First-principles data

Crystal	Symmetry	Case	observed	Theory	Theoretical direct band gap [eV]
trigonal InGa3Se3S	P3m1	uniaxial [0001] strain of +1.5%, laterally clamped	-	PBE0	2.445
trigonal AsSbCl3I3	P3	-	-	HSE06@PBE	3.339
orthorhombic SnWO5	Pmc21	(100) in-plane biaxial strain of +1%	-	PBE	2.629
trigonal Sc2Ge2Se5	P-3m1	-	-	HSE06	1.182
tetragonal Cs2LiInCl6	P4/mmm	ε_[110] = +2.4%, uniaxial	-	HSE06@PBE	2.446
alpha-Hg3S2Cl2	-	at 2 GPa	Hg3S2Cl2 (I213) at ambient pressure: optical gap 3.2 eV	HSE06@PBE	3.051
columbite-type tin dioxide	-	-	SnO2 (Pbcn): band gap 3.74 eV (film, optical transmission)	HSE06	2.989
akimotoite (magnesium metasilicate)	-	-3% equibiaxial strain in (0001), other strain components zero	unstrained MgSiO3 (enstatite, Pbca): band gap 8.8 eV (300 K, normal-incidence specular reflectance)	HSE06	8.457
rutile titanium dioxide	P42/mnm	-	smallest direct gap 3.2 eV (rutile)	PBEsol	1.869
rhombohedral GaInO3	R3c	-	GaInO3 (β-Ga2O3 type, C2/m): band gap 3.3 eV (approximate)	PBEsol	1.742
pyrite-type magnesium fluoride	-	at 5 GPa	MgF2 (P42/mnm) at ambient pressure: optical gap 11.8 eV (single crystal)	GW (G₀W₀@PBEsol)	11.57
rhombohedral In2GaAlO6	R3	-	-	mBJ	4.100
rhombohedral ordered AlP0.5As0.5	R3m	-	-	RPBE	2.173
c-boron phosphide	-	-	BP (F-43m): smallest direct gap 4.25 eV (film, photo- and electroreflectance)	PBE+D3(BJ)	3.434
orthorhombic TlAlTi2S6	Pmm2	-	-	GW (G₀W₀@PBEsol)	2.288
ilmenite-type magnesium metastannate	-	-	-	PBEsol	2.911
Ga3Al3As5Sb	Cm	-1% biaxial strain in the (001) plane	-	PBE+D3(BJ)	0.553
rhombohedral ordered KCl0.5Br0.5	R-3m	-	-	LDA	4.479
SrBi2O6	P-31m	-1.5% uniaxial strain along [0001]	-	HSE06@PBE	2.849
rhombohedral Mg2ZrTiS6	R3	ε_[11-20] = -3%, uniaxial	-	GW (G₀W₀@PBE)	2.341
Sn2S3Se	Imm2	-	-	HSE06@PBE	1.348
orthorhombic GeMoN2F4	Amm2	-	-	HSE06	3.994
rhombohedral PbB2GeO6	R-3	(0001) in-plane biaxial strain of +1.5%	-	PBEsol	4.000
alpha-silicon nitride	P31c	+3% equibiaxial strain in (11-20), other strain components zero	unstrained Si3N4 (P31c): optical gap 5.6 eV (powder, diffuse reflectance edge)	GFN1-xTB (tight binding)	4.527
rutile germania	-	initial structure: rutile	optical gap 5.35 eV (rutile, direct-allowed transition)	GW (G₀W₀@LDA)	3.384
orthorhombic ordered Mo0.75W0.25S2	Imm2	-	-	GFN1-xTB (tight binding)	1.515
SnSeS	-	atomically thin sheet, biaxial in-plane strain ε = +1.5%	-	RPBE	1.119
trigonal GeSi5	P3m1	ε_[0001] = -1%, uniaxial	-	HSE06@PBE	1.665
monoclinic FeO4	C2/c	-	-	HSE06	1.654
SrGaGeH	P3m1	-	-	r2SCAN	0.957
Tl4O3	-	atomically thin sheet, biaxial in-plane strain ε = +1%	-	HSE06@PBE	2.095
cubic In3BP4	P-43m	-	-	HSE06@PBE	1.677